Relaxed structures from a DFT study of interstitial Ni in Y2O3 (Ia-3)

They can include metastable forms and reference structures, such as a clean host or a free molecule. Learned potentials proposed many of the starting structures, and made any amorphous part.

A periodic cell (NiO96Y64, charge +3, atomic moments summing to 1 μB), relaxed in r2SCAN:
161
Lattice="-10.6087 -10.6087 0 -10.6087 0 -10.6087 0 -10.6087 -10.6087" pbc="T T T"
O -12.393 -12.104 -19.881
O -14.775 -14.346 -19.849
O -17.285 -16.933 -19.738
Y -13.582 -16.112 -18.607
Ni -13.261 -13.261 -18.565
Y -12.941 -10.411 -18.523
Y -16.084 -13.308 -18.301
Y -10.582 -7.939 -18.202
O -14.401 -11.934 -17.687
O -17.266 -14.918 -17.389
O -9.237 -9.589 -17.392
O -16.962 -19.715 -17.3
O -14.865 -17.391 -17.294
O -11.748 -12.176 -17.281
O -14.129 -14.418 -17.249
O -19.722 -17.298 -16.947
O -12.075 -9.212 -16.903
Y -13.245 -18.245 -15.897
Y -15.948 -15.977 -15.88
Y -18.568 -13.614 -15.895
Y -10.588 -10.6 -15.872
Y -7.956 -8.312 -15.914
Y -13.226 -12.928 -15.749
O -14.424 -19.831 -14.871
O -17.389 -17.282 -14.891
O -9.114 -11.988 -14.864
O -14.432 -9.251 -14.913
O -12.116 -14.552 -14.843
O -14.893 -12.098 -14.569
O -11.652 -17.409 -14.541
O -16.921 -14.437 -14.548
O -9.576 -9.121 -14.533
O -11.646 -6.789 -14.517
O -14.535 -16.951 -14.432
O -19.824 -14.867 -14.415
O -9.236 -14.882 -14.421
O -11.976 -11.66 -14.392
O -6.687 -9.553 -14.42
Y -15.913 -18.577 -13.595
Y -10.58 -13.279 -13.576
Y -18.213 -15.905 -13.255
Y -13.614 -10.59 -13.251
Y -8.295 -10.601 -13.252
Y -2.992 -10.595 -13.287
Y -12.908 -5.323 -13.27
Y -12.921 -15.927 -13.235
Y -10.61 -18.554 -12.926
Y -15.918 -13.263 -12.907
Y -5.334 -13.243 -12.946
Y -10.613 -7.962 -12.911
O -11.987 -20.18 -12.09
O -9.227 -16.969 -12.101
O -14.542 -14.867 -12.108
O -17.307 -11.655 -12.106
O -6.678 -11.64 -12.101
O -11.995 -9.555 -12.115
O -9.239 -6.316 -12.084
O -11.647 -14.431 -11.98
O -20.21 -12.085 -11.973
O -9.567 -12.093 -11.99
O -14.876 -9.124 -12.004
O -4.262 -9.113 -11.981
O -6.361 -6.795 -11.996
O -11.629 -3.816 -11.952
O -12.098 -17.299 -11.65
O -17.422 -14.526 -11.657
O -6.8 -14.534 -11.657
O -14.426 -11.986 -11.673
O -3.797 -11.97 -11.679
O -9.121 -9.217 -11.656
O -12.09 -6.662 -11.608
Y -13.296 -2.986 -10.773
Y -7.958 -18.211 -10.607
Y -15.912 -15.905 -10.607
Y -10.609 -15.913 -10.601
Y -13.257 -13.601 -10.605
Y -18.563 -12.908 -10.626
Y -7.983 -12.921 -10.629
Y -15.915 -10.616 -10.612
Y -10.616 -10.609 -10.606
Y -5.307 -10.6 -10.61
Y -13.264 -8.325 -10.622
Y -2.669 -8.277 -10.624
Y -7.948 -7.618 -10.607
Y -10.549 -5.327 -10.643
O -9.109 -14.54 -9.559
O -12.104 -11.984 -9.567
O -17.409 -9.224 -9.574
O -6.798 -9.23 -9.566
O -14.447 -6.702 -9.618
O -3.82 -6.672 -9.57
O -9.149 -3.912 -9.542
O -6.38 -12.109 -9.255
O -9.56 -17.416 -9.221
O -14.871 -14.415 -9.236
O -16.98 -12.102 -9.238
O -11.66 -9.114 -9.234
O -1.049 -9.131 -9.228
O -9.576 -6.782 -9.234
O -11.982 -14.869 -9.114
O -9.237 -11.647 -9.122
O -14.544 -9.565 -9.122
O -3.943 -9.525 -9.089
O -6.693 -6.34 -9.122
O -9.256 -0.995 -9.132
O -12.121 -3.98 -8.834
Y -10.61 -13.259 -8.296
Y -15.94 -7.975 -8.32
Y -5.322 -7.924 -8.293
Y -10.438 -2.605 -8.221
Y -8.314 -15.926 -7.958
Y -18.208 -10.596 -7.955
Y -12.923 -10.617 -7.955
Y -7.629 -10.594 -7.973
Y -2.99 -5.297 -7.958
Y -8.284 -5.32 -7.94
Y -10.592 -7.989 -7.62
Y -5.303 -2.654 -7.617
O -14.541 -11.653 -6.799
O -9.22 -9.574 -6.79
O -11.97 -6.388 -6.824
O -1.369 -6.348 -6.79
O -6.676 -4.266 -6.791
O -9.542 -14.42 -6.675
O -11.652 -12.108 -6.677
O -6.338 -9.131 -6.679
O -4.254 -6.799 -6.679
O -9.534 -3.804 -6.658
O -6.765 -12.001 -6.371
O -6.805 -1.373 -6.353
O -12.093 -9.242 -6.342
O -9.116 -6.684 -6.347
O -3.809 -3.929 -6.346
Y -10.607 -15.906 -5.3
Y -13.265 -12.921 -5.307
Y -15.913 -10.609 -5.311
Y -10.61 -10.617 -5.306
Y -5.365 -10.586 -5.27
Y -7.965 -8.295 -5.305
Y -2.65 -7.589 -5.29
Y -10.607 -5.314 -5.303
Y -5.298 -5.304 -5.306
Y -7.931 -2.993 -5.284
O -9.101 -11.996 -4.255
O -6.793 -6.697 -4.257
O -1.488 -3.927 -4.24
O -9.553 -9.118 -3.916
O -6.346 -3.821 -3.923
O -4.266 -1.483 -3.933
O -11.981 -11.655 -3.805
O -6.675 -9.598 -3.829
O -3.918 -6.359 -3.797
Y -10.604 -13.259 -3.005
Y -5.301 -7.952 -3.002
Y -8.309 -10.617 -2.658
Y -7.618 -5.312 -2.66
O -3.938 -4.254 -1.521
O -6.338 -6.793 -1.379
O -9.134 -9.24 -1.022
Y -10.574 -10.545 -0.033
Y -5.326 -5.314 -0.04

A periodic cell (NiO48Y32, charge -2, atomic moments summing to 1.2 μB), relaxed in r2SCAN with forces of up to 0.21 eV/Å left:
81
Lattice="0 0 -10.6087 0 10.6087 0 10.6087 0 0" pbc="T T T"
Y 10.604 0.008 -10.594
Y 7.959 2.298 -10.587
Y 2.657 2.967 -10.593
Y 5.306 5.273 -10.598
Y 7.978 7.599 -10.566
Y 5.278 10.58 -10.562
O 6.807 3.907 -9.555
O 1.512 6.674 -9.576
O 9.129 9.236 -9.565
O 3.801 1.345 -9.547
O 6.69 1.001 -9.162
O 9.567 1.516 -9.22
O 1.053 3.817 -9.248
O 6.353 6.757 -9.237
O 4.239 9.055 -9.228
O 1.403 9.605 -9.221
O 3.94 4.232 -9.104
O 9.253 6.336 -9.108
Y 0.085 8.023 -8.258
Y 5.348 2.582 -8.25
Y 2.307 5.281 -7.955
Y 7.612 5.311 -7.952
Y 8.26 0.041 -7.884
Y 2.971 10.494 -7.872
Y 0.04 2.658 -7.611
Y 5.291 7.903 -7.622
O 6.678 9.405 -6.925
O 1.474 1.142 -6.849
O 9.225 4.264 -6.806
O 3.892 6.323 -6.787
O 4.255 1.467 -6.672
O 6.275 3.899 -6.698
O 1.002 6.685 -6.701
O 9.528 9.063 -6.712
O 9.356 1.368 -6.358
O 1.508 3.927 -6.326
O 6.792 6.651 -6.329
O 3.954 9.206 -6.29
Y 5.443 0.038 -5.377
Y 7.906 3.04 -5.364
Y 2.597 7.668 -5.391
Y 0.227 10.476 -5.443
Y 2.697 2.309 -5.302
Y 5.278 5.335 -5.282
Y 10.603 5.29 -5.298
Y 7.946 8.313 -5.325
Ni 8.275 0.604 -4.999
O 3.814 3.933 -4.231
O 9.112 6.693 -4.25
O 6.817 1.398 -4.059
O 1.557 9.193 -4.144
O 1.115 1.466 -3.946
O 9.557 3.829 -3.926
O 4.228 6.811 -3.919
O 6.343 9.09 -3.896
O 9.238 9.607 -3.869
O 3.976 1.048 -3.803
O 6.675 4.279 -3.81
O 1.359 6.351 -3.816
Y 5.309 2.646 -2.96
Y 10.605 7.971 -3.002
Y 2.976 5.314 -2.658
Y 8.309 5.301 -2.653
Y 2.346 0.011 -2.643
Y 7.604 10.567 -2.534
Y 10.584 2.606 -2.366
Y 5.296 7.939 -2.307
O 9.223 1.038 -1.456
O 1.365 4.237 -1.513
O 6.688 6.326 -1.483
O 3.93 9.549 -1.483
O 4.248 3.803 -1.364
O 9.567 6.799 -1.377
O 1.021 9.12 -1.381
O 6.316 1.479 -1.315
O 1.488 1.382 -1.057
O 9.115 3.917 -1.045
O 3.811 6.658 -1.036
O 6.768 9.178 -0.978
Y 0.004 5.302 -0.005
Y 2.637 8.298 -0.021

A periodic cell (NiO48Y32, charge -1, atomic moments summing to 0.6 μB), relaxed in r2SCAN with forces of up to 0.29 eV/Å left:
81
Lattice="0 0 -10.6087 0 10.6087 0 10.6087 0 0" pbc="T T T"
Y 5.3 0.042 -10.581
Y 7.962 2.363 -10.568
Y 2.66 3.026 -10.569
Y 5.326 5.318 -10.579
Y 0.014 5.359 -10.577
Y 7.969 7.653 -10.602
Y 2.725 8.277 -10.527
O 9.128 9.248 -9.561
O 3.823 1.418 -9.516
O 6.799 3.958 -9.513
O 1.524 6.681 -9.51
O 9.568 1.505 -9.224
O 1.044 3.842 -9.201
O 6.352 6.821 -9.203
O 4.309 9.172 -9.177
O 6.682 1.083 -9.088
O 3.942 4.287 -9.073
O 9.234 6.371 -9.085
O 1.399 9.575 -9.081
Y 5.311 2.675 -8.251
Y 0.015 7.98 -8.298
Y 8.301 0.018 -7.975
Y 2.999 0.029 -7.941
Y 2.31 5.306 -7.909
Y 7.62 5.324 -7.918
Y 10.594 2.676 -7.611
Y 5.305 7.973 -7.582
O 1.388 1.093 -6.798
O 9.23 4.28 -6.76
O 3.937 6.347 -6.769
O 6.664 9.592 -6.786
O 1.048 6.823 -6.664
O 9.539 9.106 -6.729
O 4.242 1.527 -6.639
O 6.371 3.812 -6.63
O 9.109 1.393 -6.381
O 1.481 3.943 -6.304
O 6.786 6.687 -6.323
O 3.799 9.239 -6.338
Y 0.005 10.599 -5.381
Y 5.268 0.013 -5.28
Y 2.62 2.309 -5.258
Y 5.313 5.302 -5.274
Y 10.604 5.357 -5.275
Y 2.655 7.611 -5.272
Y 7.943 8.32 -5.317
Y 7.997 2.973 -5.231
O 6.717 1.405 -4.266
O 1.527 9.223 -4.294
O 3.793 3.939 -4.236
O 9.103 6.723 -4.241
O 9.181 9.555 -3.965
O 0.966 1.46 -3.865
O 9.582 3.897 -3.889
O 4.277 6.804 -3.896
O 6.315 9.125 -3.911
O 3.878 1.054 -3.781
O 6.684 4.271 -3.77
O 1.382 6.362 -3.782
Y 5.277 2.666 -2.979
Y 10.598 8.043 -2.935
Ni 9.985 0.242 -2.841
Y 7.523 0.025 -2.633
Y 3.006 5.343 -2.621
Y 8.303 5.356 -2.631
Y 2.259 10.573 -2.603
Y 0.008 2.765 -2.266
Y 5.299 7.982 -2.271
O 6.687 6.375 -1.468
O 3.957 9.591 -1.451
O 9.205 1.241 -1.416
O 1.407 4.325 -1.437
O 9.571 6.823 -1.353
O 6.327 1.537 -1.349
O 4.267 3.835 -1.349
O 1.23 8.942 -1.292
O 1.535 1.41 -0.975
O 9.11 4.015 -0.99
O 3.85 6.685 -1.006
O 6.765 9.248 -0.989
Y 0.006 10.565 -0.076

A periodic cell (NiO48Y32, charge +1, atomic moments summing to 1 μB), relaxed in r2SCAN with forces of up to 0.19 eV/Å left:
81
Lattice="0 0 -10.6087 0 10.6087 0 10.6087 0 0" pbc="T T T"
O 1.458 6.616 -9.655
O 3.83 1.349 -9.581
O 6.814 3.913 -9.592
O 9.124 9.229 -9.592
O 1.063 3.768 -9.271
O 6.378 6.807 -9.255
O 9.587 1.49 -9.242
O 9.216 6.306 -9.17
O 4.118 8.988 -9.15
O 6.691 1.011 -9.133
O 3.952 4.232 -9.143
O 1.436 9.415 -9.035
Y 5.336 2.642 -8.327
Y 10.515 7.921 -8.339
Y 8.331 0.011 -7.968
Y 2.325 5.227 -8.038
Y 7.624 5.289 -7.987
Ni 2.671 7.954 -7.976
Y 3.02 0.073 -7.916
Y 0.01 2.658 -7.627
Y 5.438 7.988 -7.616
O 3.908 6.495 -6.92
O 1.393 1.068 -6.811
O 9.264 4.289 -6.821
O 1.226 6.921 -6.804
O 6.738 9.603 -6.785
O 4.283 1.532 -6.683
O 6.368 3.81 -6.712
O 9.575 9.102 -6.699
O 9.14 1.387 -6.362
O 1.516 3.951 -6.373
O 6.83 6.68 -6.362
O 3.888 9.294 -6.299
Y 5.355 0.041 -5.299
Y 2.67 2.326 -5.303
Y 7.986 3.012 -5.329
Y 0.033 5.316 -5.323
Y 5.326 5.303 -5.341
Y 7.984 8.312 -5.3
Y 0.022 10.606 -5.325
Y 2.713 7.677 -5.235
O 3.843 3.936 -4.293
O 9.157 6.69 -4.298
O 1.511 9.249 -4.25
O 6.851 1.405 -4.243
O 9.619 3.841 -3.974
O 4.307 6.78 -3.955
O 1.062 1.492 -3.944
O 6.697 4.291 -3.867
O 6.372 9.13 -3.931
O 3.954 1.07 -3.809
O 1.406 6.366 -3.845
O 9.251 9.572 -3.827
Y 5.338 2.664 -3.01
Y 0.009 7.963 -3.013
Y 2.332 0.016 -2.664
Y 3.013 5.283 -2.682
Y 8.322 5.308 -2.692
Y 7.633 10.601 -2.654
Y 0.008 2.636 -2.335
Y 5.336 7.946 -2.333
O 9.258 1.01 -1.479
O 1.392 4.229 -1.536
O 6.703 6.337 -1.518
O 3.939 9.542 -1.501
O 6.335 1.458 -1.371
O 4.283 3.808 -1.402
O 9.582 6.779 -1.416
O 1.038 9.128 -1.391
O 1.503 1.363 -1.052
O 9.104 3.895 -1.103
O 3.834 6.659 -1.096
O 6.798 9.218 -1.049
Y 2.632 8.232 -0.11
Y 7.969 2.288 -0.017
Y 2.675 2.973 -0.043
Y 5.323 5.303 -0.021
Y 10.599 5.26 -0.047
Y 7.97 7.597 -0.046
Y 0.02 10.606 -0.005
Y 5.312 10.592 -0.022

A periodic cell (NiO48Y32, charge +1, atomic moments summing to 1 μB), relaxed in r2SCAN with forces of up to 0.12 eV/Å left:
81
Lattice="0 0 -10.6087 0 10.6087 0 10.6087 0 0" pbc="T T T"
Ni 5.077 7.588 -10.268
O 3.813 1.339 -9.577
O 1.486 6.689 -9.601
O 9.137 9.242 -9.584
O 6.849 3.895 -9.545
O 4.267 9.029 -9.275
O 9.576 1.502 -9.243
O 1.059 3.81 -9.246
O 6.435 6.851 -9.196
O 6.686 1.02 -9.148
O 3.964 4.213 -9.143
O 9.244 6.345 -9.13
O 1.379 9.576 -9.141
Y 5.323 2.61 -8.286
Y 0.004 7.952 -8.309
Y 8.311 0.001 -7.972
Y 2.34 5.31 -7.993
Y 2.99 10.603 -7.962
Y 7.644 5.302 -7.942
Y 0.013 2.658 -7.624
Y 5.323 7.949 -7.502
O 1.395 1.038 -6.829
O 9.244 4.268 -6.808
O 3.938 6.329 -6.785
O 6.697 9.575 -6.803
O 4.26 1.483 -6.699
O 6.361 3.801 -6.687
O 1.062 6.793 -6.708
O 9.579 9.119 -6.705
O 9.125 1.385 -6.365
O 1.512 3.934 -6.382
O 3.821 9.225 -6.36
O 6.805 6.673 -6.327
Y 0.008 0.007 -5.332
Y 5.316 0.016 -5.323
Y 2.651 2.317 -5.329
Y 7.976 2.999 -5.313
Y 0.022 5.3 -5.323
Y 5.308 5.277 -5.306
Y 2.647 7.601 -5.314
Y 7.987 8.31 -5.323
O 6.803 1.385 -4.286
O 3.798 3.932 -4.26
O 9.129 6.684 -4.284
O 1.497 9.23 -4.293
O 1.043 1.507 -3.958
O 6.371 9.133 -3.967
O 9.573 3.826 -3.938
O 4.265 6.788 -3.933
O 3.926 1.043 -3.845
O 6.685 4.262 -3.805
O 1.398 6.341 -3.821
O 9.241 9.575 -3.839
Y 5.306 2.633 -3.044
Y 0.002 7.957 -3.04
Y 2.3 0.013 -2.693
Y 7.637 0.017 -2.689
Y 3.008 5.309 -2.662
Y 8.312 5.308 -2.671
Y 5.327 7.991 -2.398
Y 0.009 2.666 -2.334
O 9.238 1.055 -1.518
O 1.395 4.266 -1.504
O 6.673 6.354 -1.463
O 3.914 9.579 -1.542
O 6.348 1.513 -1.4
O 4.246 3.769 -1.411
O 9.593 6.793 -1.407
O 0.992 9.148 -1.426
O 1.493 1.381 -1.069
O 9.113 3.928 -1.059
O 6.822 9.245 -1.087
O 3.886 6.738 -0.995
Y 5.31 0.03 -0.061
Y 5.375 5.058 -0.067
Y 2.521 8.339 -0.057
Y 10.6 0.028 -0.019
Y 7.986 2.289 -0.017
Y 2.634 2.967 -0.004
Y 0.005 5.291 -0.013
Y 8.04 7.634 -0.04

A periodic cell (NiO48Y32, charge +3, net moment 1 μB), relaxed in HSE06:
81
Lattice="0 0 -10.6087 0 10.6087 0 10.6087 0 0" pbc="T T T"
O 3.813 1.386 -9.566
O 6.765 3.921 -9.613
O 1.461 6.688 -9.539
O 4.197 9.111 -9.255
O 8.806 9.1 -9.268
O 9.557 1.471 -9.235
O 1.044 3.818 -9.226
O 6.444 6.889 -9.237
O 6.665 1.089 -9.101
O 3.922 4.284 -9.136
O 1.341 9.611 -9.137
O 9.087 6.635 -8.813
Y 5.266 2.661 -8.312
Y 0.17 7.995 -8.219
Y 2.992 0.026 -7.968
Y 7.635 5.115 -7.987
Ni 7.956 7.955 -7.956
Y 8.278 0.187 -7.925
Y 2.311 5.276 -7.944
Y 5.133 7.916 -7.693
Y 0.038 2.641 -7.6
O 6.825 9.276 -7.099
O 1.381 1.018 -6.776
O 9.248 4.213 -6.811
O 3.963 6.3 -6.774
O 4.259 1.483 -6.686
O 6.355 3.832 -6.677
O 1.107 6.8 -6.657
O 9.469 9.021 -6.675
O 7.107 6.811 -6.644
O 3.843 9.223 -6.373
O 9.147 1.381 -6.298
O 1.49 3.916 -6.346
Y 5.235 0.028 -5.264
Y 2.636 2.301 -5.304
Y 7.97 2.995 -5.276
Y 5.259 5.229 -5.265
Y 0.003 5.304 -5.302
Y 2.674 7.604 -5.268
Y 0.018 10.606 -5.27
Y 7.999 8.29 -5.141
O 6.775 1.369 -4.295
O 3.833 3.916 -4.271
O 9.113 6.669 -4.206
O 1.505 9.217 -4.246
O 6.327 9.133 -3.972
O 1.043 1.475 -3.919
O 9.565 3.821 -3.916
O 4.289 6.769 -3.934
O 3.928 1.028 -3.832
O 6.687 4.252 -3.812
O 1.39 6.343 -3.81
O 9.247 9.552 -3.781
Y 5.306 2.646 -2.986
Y 0.033 7.941 -2.974
Y 2.303 0.001 -2.651
Y 7.607 0.031 -2.665
Y 3 5.301 -2.652
Y 8.306 5.271 -2.638
Y 10.607 2.656 -2.317
Y 5.271 7.969 -2.329
O 9.225 1.05 -1.491
O 1.376 4.274 -1.471
O 6.665 6.358 -1.522
O 3.914 9.568 -1.493
O 6.347 1.482 -1.387
O 4.261 3.827 -1.385
O 1.014 9.142 -1.369
O 9.585 6.777 -1.331
O 3.798 6.694 -1.057
O 6.8 9.241 -1.097
O 1.471 1.386 -1.032
O 9.137 3.933 -1.008
Y 7.913 7.621 -0.162
Y 0.044 0.073 -0.038
Y 7.942 2.307 -0.027
Y 2.667 3.001 0.001
Y 0.068 5.274 -0.039
Y 5.285 5.304 -0.033
Y 2.629 8.307 -0.035
Y 5.3 10.607 -0.001

A periodic cell (NiO48Y32, charge +2, net moment 2 μB), relaxed in HSE06:
81
Lattice="0 0 -10.6087 0 10.6087 0 10.6087 0 0" pbc="T T T"
O 3.855 1.36 -9.617
O 6.817 3.911 -9.592
O 9.129 9.229 -9.573
O 1.661 6.728 -9.43
O 1.078 3.801 -9.252
O 6.411 6.795 -9.266
O 6.699 1.012 -9.153
O 9.58 1.486 -9.238
O 9.267 6.314 -9.16
O 4.122 8.96 -9.202
O 3.962 4.216 -9.135
O 1.443 9.411 -8.989
Y 5.356 2.639 -8.334
Y 10.485 7.943 -8.296
Y 8.314 0.022 -7.962
Y 2.991 0.143 -7.986
Y 2.353 5.158 -7.968
Y 7.64 5.278 -7.992
Ni 2.675 7.956 -7.979
Y 5.471 7.964 -7.658
Y 10.599 2.662 -7.621
O 3.899 6.502 -6.966
O 1.383 1.084 -6.818
O 9.256 4.287 -6.802
O 6.688 9.595 -6.794
O 4.268 1.5 -6.702
O 6.374 3.814 -6.717
O 1.215 6.941 -6.747
O 9.544 9.114 -6.688
O 3.686 9.184 -6.521
O 9.139 1.389 -6.362
O 6.826 6.679 -6.381
O 1.49 3.939 -6.338
Y 0.017 0.001 -5.321
Y 5.316 0.023 -5.315
Y 2.658 2.313 -5.301
Y 7.98 3.004 -5.323
Y 0.011 5.311 -5.301
Y 5.352 5.292 -5.331
Y 7.967 8.31 -5.295
Y 2.682 7.635 -5.181
O 6.792 1.377 -4.297
O 3.848 3.928 -4.31
O 9.141 6.693 -4.275
O 1.514 9.243 -4.239
O 4.313 6.772 -3.963
O 6.34 9.13 -3.952
O 1.058 1.489 -3.934
O 9.6 3.835 -3.946
O 6.704 4.274 -3.858
O 3.933 1.048 -3.836
O 1.398 6.359 -3.824
O 9.238 9.569 -3.834
Y 5.328 2.652 -3.028
Y 10.605 7.969 -3.01
Y 2.316 0.028 -2.662
Y 7.623 0.001 -2.676
Y 3.029 5.272 -2.684
Y 8.331 5.299 -2.671
Y 0.017 2.647 -2.319
Y 5.35 7.939 -2.336
O 9.25 1.026 -1.488
O 1.412 4.252 -1.51
O 6.716 6.34 -1.512
O 3.948 9.55 -1.521
O 6.352 1.464 -1.399
O 4.287 3.811 -1.412
O 9.614 6.778 -1.395
O 1.032 9.137 -1.384
O 3.831 6.665 -1.107
O 6.813 9.216 -1.071
O 1.498 1.372 -1.036
O 9.163 3.924 -1.049
Y 2.662 8.273 -0.167
Y 7.989 7.599 -0.051
Y 10.604 0.008 -0.013
Y 7.975 2.295 -0.023
Y 2.688 2.987 -0.046
Y 0.028 5.276 -0.031
Y 5.328 5.298 -0.025
Y 5.336 10.601 -0.048

A periodic cell (NiO48Y32, charge +1, net moment 1 μB), relaxed in HSE06 with forces of up to 0.16 eV/Å left:
81
Lattice="0 0 -10.6087 0 10.6087 0 10.6087 0 0" pbc="T T T"
Y 2.635 3.009 -10.608
O 3.813 1.395 -9.575
O 6.768 3.934 -9.573
O 1.466 6.687 -9.574
O 9.071 9.221 -9.577
O 9.526 1.51 -9.24
O 1.024 3.836 -9.238
O 6.318 6.799 -9.229
O 4.246 9.129 -9.225
O 6.646 1.067 -9.134
O 3.902 4.272 -9.121
O 9.184 6.302 -9.147
O 1.339 9.568 -9.039
Y 5.287 2.683 -8.313
Y 10.556 7.828 -8.344
Y 3.108 0.021 -7.954
Y 8.211 0.02 -7.988
Y 2.298 5.308 -7.952
Y 7.567 5.306 -7.958
Y 10.571 2.737 -7.626
Y 5.293 7.951 -7.6
Ni 0.339 10.383 -7.596
O 1.416 1.131 -6.846
O 9.199 4.286 -6.79
O 3.9 6.367 -6.79
O 6.677 9.565 -6.784
O 4.277 1.498 -6.676
O 6.327 3.827 -6.687
O 1.01 6.788 -6.691
O 9.611 9.186 -6.738
O 9.146 1.37 -6.356
O 1.476 3.941 -6.345
O 6.785 6.703 -6.345
O 3.822 9.242 -6.335
Y 5.3 0.004 -5.279
Y 2.665 2.338 -5.3
Y 7.936 3.012 -5.306
Y 5.286 5.325 -5.3
Y 10.595 5.31 -5.291
Y 2.619 7.638 -5.308
Y 7.94 8.311 -5.304
Y 10.535 0.071 -5.058
O 6.797 1.383 -4.26
O 3.803 3.938 -4.266
O 9.107 6.7 -4.264
O 1.458 9.267 -4.218
O 1.059 1.537 -3.896
O 9.546 3.813 -3.926
O 4.229 6.813 -3.93
O 6.348 9.109 -3.929
O 3.919 1.058 -3.804
O 6.671 4.268 -3.827
O 1.363 6.365 -3.813
O 9.196 9.552 -3.775
Y 5.294 2.671 -3
Y 10.602 7.937 -2.971
Y 2.986 5.317 -2.657
Y 8.276 5.314 -2.665
Y 2.32 0.017 -2.613
Y 7.562 0.004 -2.633
Y 10.592 2.684 -2.287
Y 5.281 7.956 -2.312
O 9.209 1.046 -1.509
O 1.365 4.27 -1.497
O 6.654 6.351 -1.502
O 3.909 9.566 -1.482
O 6.327 1.499 -1.385
O 4.24 3.823 -1.385
O 9.539 6.795 -1.382
O 1.034 9.118 -1.345
O 9.095 3.932 -1.056
O 1.461 1.383 -1.026
O 3.784 6.7 -1.041
O 6.763 9.231 -1.045
Y 5.288 0.012 -0.017
Y 10.551 0.004 -0.036
Y 7.923 2.33 -0.014
Y 5.278 5.311 -0.007
Y 10.589 5.296 -0.027
Y 7.917 7.604 -0.012
Y 2.648 8.297 0

A periodic cell (NiO48Y32, charge -1, net moment 1 μB), relaxed in HSE06:
81
Lattice="0 0 -10.6087 0 10.6087 0 10.6087 0 0" pbc="T T T"
Y 10.592 0.063 -10.597
Y 2.605 2.957 -10.565
Y 7.95 7.612 -10.604
O 3.907 1.399 -9.619
O 6.766 3.939 -9.57
O 1.482 6.663 -9.574
O 9.078 9.239 -9.569
O 9.41 1.572 -9.253
O 1.315 9.427 -9.273
O 1.01 3.861 -9.231
O 6.334 6.789 -9.23
O 4.278 9.099 -9.245
O 6.648 1.033 -9.125
O 3.904 4.256 -9.113
O 9.2 6.334 -9.127
Y 5.314 2.671 -8.321
Y 10.586 7.949 -8.259
Ni 0.911 0.003 -7.959
Y 3.259 -0.001 -7.958
Y 8.278 0 -7.958
Y 2.281 5.304 -7.957
Y 7.595 5.306 -7.957
Y 10.585 2.662 -7.656
Y 5.315 7.939 -7.594
O 9.199 4.275 -6.788
O 3.904 6.353 -6.802
O 6.647 9.577 -6.79
O 4.278 1.509 -6.671
O 6.335 3.819 -6.684
O 1.011 6.75 -6.683
O 9.409 9.036 -6.662
O 1.312 1.184 -6.641
O 9.076 1.37 -6.346
O 1.48 3.947 -6.341
O 6.765 6.67 -6.344
O 3.907 9.21 -6.297
Y 5.32 0.005 -5.269
Y 2.617 2.322 -5.275
Y 7.95 2.997 -5.31
Y 5.27 5.303 -5.304
Y 10.592 5.298 -5.304
Y 2.606 7.651 -5.348
Y 7.916 8.28 -5.283
Y 10.591 10.547 -5.318
O 6.794 1.391 -4.242
O 3.795 3.932 -4.247
O 9.093 6.668 -4.25
O 1.474 9.22 -4.229
O 1.03 1.485 -3.897
O 9.542 3.812 -3.926
O 4.238 6.801 -3.935
O 6.327 9.13 -3.905
O 3.914 1.059 -3.806
O 6.659 4.266 -3.814
O 1.362 6.349 -3.817
O 9.203 9.532 -3.795
Y 5.285 2.659 -2.992
Y 10.593 7.954 -2.99
Y 2.28 0 -2.654
Y 7.615 0.001 -2.653
Y 2.974 5.304 -2.652
Y 8.281 5.304 -2.653
Y 10.593 2.656 -2.316
Y 5.284 7.95 -2.314
O 9.204 1.077 -1.511
O 1.363 4.26 -1.489
O 6.659 6.344 -1.492
O 3.915 9.551 -1.5
O 6.327 1.479 -1.401
O 4.237 3.808 -1.371
O 9.541 6.798 -1.38
O 1.03 9.125 -1.409
O 1.474 1.389 -1.078
O 9.094 3.942 -1.055
O 3.795 6.676 -1.059
O 6.795 9.218 -1.064
Y 7.916 2.329 -0.023
Y 5.271 5.304 -0.003
Y 10.593 5.313 -0.002
Y 2.617 8.287 -0.033
Y 5.321 10.604 -0.037
